Calculated properties

crystal & symmetry & functional & volume [Å³/atom] & expt. \\
\hline
tetragonal Ta-Os compound TaOs2 & #141 & PBEsol & 15 & - \\
tetragonal terbium lead telluride Tb2PbTe & #141 & r2SCANh & 30 & - \\
rhombohedral potassium zinc phosphide K4ZnP2 & #166 & r2SCAN & 34 & volume = 34.53 Å³/atom (diffraction) \\
tetragonal Li-Mn-Ni compound LiMn2Ni9 & #123 & r2SCAN & 11 & - \\
monazite lanthanum phosphate & - & r2SCAN & 13 & volume = 12.74 Å³/atom (diffraction) \\
monoclinic Zr4AsTe5 & #8 & r2SCAN+rVV10 & 27 & - \\
Ca2NiOsO6 & P21/c & r2SCAN & 11 & - \\
calcium ferrite-type CaAl2O4 & #62 & r2SCAN & 9 & CaAl2O4 (P21/c): volume = 12.76 Å³/atom (diffraction) \\